At the optB88-vdW level, the (010) surface of Ga2AlNAs2 (space group Imm2) (3.8 Å film) shows an IP of 4.58 eV.
At the r²SCAN level, the (110) surface of TiNbRu2 (space group Fm-3m) (4.4 Å film) shows an electron work function of 4.33 eV.
In the lab, CoPt (CuAu type, P4/mmm) shows a saturation moment per atom of 1 μB (0 K, ordered state). According to GGA-PBE, Bh-ordered CoPt has a net magnetic moment μ of 1.10 μB per atom.
According to r²SCAN, the (100) surface of TiNbO4 (space group I-4m2) (5.9 Å film) has a surface energy of 0.90 J m⁻².
According to vdW-DF, the (11-20) surface of HfZrCN (space group R3m) (6.5 Å film) has an electron work function of 3.03 eV.
As measured, AsB (cubic, F-43m) has a band gap of 2.1 eV (single crystal, (110) face, approximate, interior of cleaved surface, p-type, possible tip-induced band bending, scanning tunnelling spectroscopy). According to GGA-PBEsol, c-AsB (110) (8.5 Å thick layer) has a computed energy band gap of 0.35 eV.
According to LDA, Hg2PBr (space group R3m) has a V/N of 28.2 Å³ per atom.
As measured, In2O3 (Ia-3) has an ionisation energy of 8.15 eV. At the vdW-DF2 level, the (001) surface of In2O3 (space group C2/m) (6.6 Å film) shows an IP of 6.90 eV.
At the r²SCAN level, a (110) thin film of Li (about 11 Å thick, with scandium in place of the outermost lithium) shows a N(E) within ~0.2 eV of EF of 1.050 states/eV per atom.
According to PBE+D3(BJ), monoclinic Cl4Hf3N4Zr (space group Cm, #8) has a mean interlayer distance of 9.184 Å.
According to GGA-PBE, the neutral cadmium vacancy (V(Cd)) in orthorhombic CdHgTe3Zn (space group Imm2, #44) (supercell size: 30 atoms, reference: pure elements) has an E_f of 2.26 eV.
According to r²SCAN, monoclinic AlGaO3 (010) (space group Cc, #9) (8.4 Å thick layer) has a surface energy of 1.19 J m⁻².
At the GGA-PBE level, orthorhombic AlAs6Ga4In (space group C222, #21) shows a mean interatomic distance between aluminum and its 4 nearest neighbouring atoms of 2.480 Å.
At the GGA-PBE level, zincblende CSn (110) (space group F-43m, #216) (film thickness: 3.6 Å, termination: H) shows a γ (relative to bulk and molecular H2) of -0.258 J m⁻².
At the GGA-PBE level, NaLiNb2O6 (space group R3) shows a unit-cell parameter a of 5.393 Å, a unit-cell edge length c of 14.01 Å, a mass density of 4.402 g cm⁻³, a mean nearest-neighbor separation of 1.960 Å and a mean interatomic distance between niobium and its 3 nearest neighbouring atoms of 1.886 Å.
According to GGA-PBEsol, the (101) surface of Cu2TlSe2 (space group I4/mmm) (7.3 Å film) has an electron work function of 5.24 eV.
At the r2SCAN+D3(BJ) level, a freestanding sheet of rhombohedral Ga2SeTe (space group R3m, #160) (1L nanosheet) (remark: doubtful) shows an electron affinity (EA) of 3.65 eV.
At the GFN1-xTB (tight binding) level, tetragonal Al4As2PSb (space group P-42m, #111) shows a V/N of 22.4 Å³ per atom.
According to GGA-PBEsol, trigonal C3Hf2Ti (10-10) (space group P-3m1, #164) (11.1 Å thick layer) has a N(E) within ~0.2 eV of EF of 0.448 states/eV per atom.
According to HSE, P substituting for Se (next to 2 Mo and 1 W) in a sheet of W2MoS4Se2 (1 in 6) (remark: doubtful: the k-mesh, or the interpolation on it, may be too coarse) has an electron work function of 6.14 eV.
At the GGA-PBE level, tetragonal CoMnScTa (space group P4mm, #99) (remark: doubtful: it includes the strain energy of another functional's geometry) shows a formation energy from the elements of -0.21 eV atom⁻¹.
According to PET-OMat-S+D3(BJ) (machine-learned potential), BiSbTe3 (space group P2/m) has a bulk modulus K of 36 GPa.
According to LDA, gallium on the silicon site (Ga(Si)) in cubic O4SiZr (space group F-43m, #216) (1 of 4 replaced) has a total spin magnetic moment of the cell of 1 μB and a largest on-site spin moment of 0.116 μB.
According to GGA-PBE, the (010) surface of SnSi2Ge3 (space group Imm2) (6.1 Å film, hydrogen-capped) has a computed min. direct gap of 1.155 eV.
According to GGA-PBEsol, monoclinic CuHf2 (space group C2/m, #12) has a mean interatomic distance between hafnium and its 4 nearest neighbouring atoms of 2.767 Å.
At the GGA-PBEsol level, tetragonal AgSrZn2 (110) (space group P4/mmm, #123) (4.9 Å thick layer) shows a N(E) within ~0.2 eV of EF of 0.570 states/eV per atom.
At the MACE-MPA-0 (machine-learned potential) level, Sb substituting for Si in Ru4GeSi3 (space group R3) (1 in 12) shows a substitutional energy of 1.75 eV.
At the GGA-PBE level, trigonal Ge5Si (space group P3m1, #156) shows a unit-cell parameter a of 4.040 Å, a unit-cell edge length c of 9.883 Å, a mass density of 4.651 g cm⁻³, a mean nearest-neighbor separation of 2.460 Å and a minimum pair distance r_min (H atoms omitted) of 2.430 Å.
In experiments on bulk BaPd2As2 (I4/mmm), the band gap is 0 eV (a metal, no gap). At the GGA-PBE level, the (100) surface of ThCr2Si2-type BaPd2As2 (space group I4/mmm) (6.8 Å film) shows a computed energy band gap of 0.00 eV.
According to rev-vdW-DF2, tetragonal HfN3Zr2 (001) (space group I4/mmm, #139) (13.7 Å thick layer) has a N(E) within ~0.2 eV of EF of 0.377 states/eV per atom.
According to rev-vdW-DF2, a freestanding sheet of rhombohedral C (space group R-3m, #166) (2 layers thick) has a mean nearest-neighbor separation of 1.423 Å, a thickness d from the bottommost to the topmost atom of 3.578 Å and a mean interlayer distance of 3.578 Å.
According to r²SCAN, the neutral nitrogen vacancy (V(N)) (next to 2 Ge and 1 Si) in triclinic GeN2OSi (space group P1, #1) (30 atoms/cell) has a total spin magnetic moment of the cell of 0.999 μB and a largest on-site spin moment of 0.296 μB.